First-principles data

With r²SCAN, we obtain for CsSe2O6 in Fd-3m a volume per atom of 13.1 Å3/atom.

With GGA-PBE, we obtain for fluorite-type MgF₂ in Fm3̄m, no. 225 (external pressure of 16 GPa) a volume per atom of 9.2 Å3/atom. Measurements on MgF2 (P42/mnm) at ambient pressure find a volume of 10.88 Å³/atom (diffraction).